Simulation summary

Formula, Space group, System, Theory, Remark, Work function Φ [eV], expt.
B2 AgSc (110) surface, "Pm3̄m, No. 221", 14.6 Å film, PBEsol, -, 3.69, -
B1 InN (001) surface, -, 20.9 Å film, PBE, -, 4.22, -
InTe, -, "neutral In vacancy defect in a sheet, 36-atom cell", PBEsol, -, 5.28, -
TiS₂, -, "vanadium at the Ti position in a sheet, 1 in 12", PBE, doubtful, 5.76, -
δ′-NbN, P63/mmc, "(10-10) surface, 12.9 Å film", PBE, -, 3.61, NbN (phase not stated): work function 3.92 eV
trigonal IrRu (101̄0) surface, "P3̄m1, No. 164", 9.4 Å film, PBEsol, -, 5.28, -
B1 GeC (001) surface, -, 10.9 Å film, LDA, -, 4.82, -
orthorhombic NiPtCoFe (110) surface, "Pmm2, No. 25", 6.3 Å film, PBEsol, -, 5.24, -
cubic TaSTe (001) surface, "F4̄3m, No. 216", 5.3 Å film, PBE, -, 4.68, -
body-centered cubic Mo (110) surface, -, 4.5 Å film, PBE, -, 4.36, work function 4.95 eV ((110) face)
orthorhombic VO₂ (001) surface, "Pnma, No. 62", 16.8 Å film, PBEsol, -, 4.55, VO2 (P21/c): work function 4.81 eV
FeB4, Pnnm, "(010) surface, 10.5 Å film", r2SCAN+rVV10, doubtful, 5.89, -
PtSeTe, -, "neutral Se-on-Pt antisite defect (site 3 of 3) in a sheet, 36-atom cell", PBE, doubtful, 5.01, -
monoclinic VHfS₄, "P2/m, No. 10", "atomically thin sheet, 1 layer", PBE, -, 5.95, -
trigonal NbTaC (112̄0) surface, "P3m1, No. 156", 7.8 Å film, rev-vdW-DF2, -, 3.83, -
tetragonal CuO (101) surface, "P4₂/mmc, No. 131", 7.7 Å film, r2SCAN, -, 5.53, "CuO (C2/c): work function 5.34 eV (photoelectric threshold of semiconductor, surface possibly not fully clean)"
monoclinic MoTaSe₄, "Cm, No. 8", "atomically thin sheet, 5 layers", r2SCAN+rVV10, -, 5.69, -
MnP-type PtGe, Pnma, "(010) surface, 5.5 Å film", revPBE, -, 4.48, -
orthorhombic MoWTa (100) surface, "Fmm2, No. 42", 4.8 Å film, PBEsol, -, 4.09, -
InSb, -, "(010) film, about 9 Å thick, with Bi for the outermost Sb", PBE, -, 4.15, -
orthorhombic PtZrSi₂ (010) surface, "Pmc2₁, No. 26", 6.9 Å film, revPBE, -, 2.27, -
rutile-type IrO₂ (001) surface, -, 7.9 Å film, PBE, -, 4.96, -
monoclinic ReMoWS₆, "Cm, No. 8", "atomically thin sheet, 2 layers", rev-vdW-DF2, -, 4.45, -
cubic CeB₆ (111) surface, "Pm3̄m, No. 221", 4.7 Å film, LDA, -, 4.32, "work function 2.71 eV (single crystal, (111) face, thermionic emission)"